Simulation summary

formula; space group; system; measured; functional; remark; result
BaAl4; I4/mmm, No. 139; -; -; r2SCAN; -; volume 23.6 Å³/atom
Sc3LaO6; R3, No. 146; -; -; MACE-MPA-0 (machine-learned potential); -; lowest optical phonon at the zone centre (negative if imaginary) 111.2 cm⁻¹
LiAgFe2O4; Imma, No. 74; -; -; r2SCAN; -; net moment 0.00 μB/atom
Fe3CoNi2; C2/m, No. 12; -; -; PBEsol; -; net moment 1.76 μB/atom
ZrTeO5; Amm2, No. 38; -; -; PET-OMAD-S (machine-learned potential); -; highest zone-centre vibration of the computed cell 779.7 cm⁻¹
Ba2ZrHfO6; Fm-3m, No. 225; -; -; SevenNet-0 (machine-learned potential); -; volume 15.1 Å³/atom
cubic CsGeI3; -; -; -; PBE; -; energy of formation -0.94 eV/atom
PbBr2; -; sheet; -; LDA; without LO-TO splitting; top optical phonon 149 cm-1
SnGeSe2; Pmc2_1, No. 26; ε_[100] = -3%, uniaxial; -; rVV10; -; lowest optical phonon at the zone centre (negative if imaginary) 28.52 cm⁻¹
B2 YZn; -; -; volume 22.90 Å³/atom (diffraction); r2SCAN; -; volume 22.6 Å³/atom
YbScSi2; Amm2, No. 38; -; -; PBE; -; longest distance from Si to its first shell of neighbours 2.426 Å
Ga5PAs4; R3m, No. 160; -1% (0001) biaxial strain; unstrained GaP0.2As0.8 (alloy, F-43m): band gap 1.65 eV (300 K, direct, electroreflectance); r2SCAN+D3(BJ); -; calculated smallest direct gap 0.891 eV
CdZn3S2Te2; Cmm2, No. 35; -; -; PBE; -; hole mass (harmonic mean over directions) 0.210 m_e
51R-SiC; -; -; SiC (hexagonal, P63mc): band gap 2.86 eV (single crystal, 300 K, indirect, optical absorption); PBEsol; -; calculated band gap 1.88 eV
Ti2Nb3CrN6; P3m1; -; -; PET-OMat-S (machine-learned potential); -; energy of formation -1.13 eV/atom
NbWSi; P-62m, No. 189; -; -; PET-OMat-S (machine-learned potential); -; "shear modulus (Hill average) 110.2 GPa; Young's modulus (Hill average) 283.6 GPa; elastic constant C11 374.9 GPa; elastic constant C12 157.1 GPa; elastic constant C13 160.4 GPa; elastic constant C33 301.4 GPa"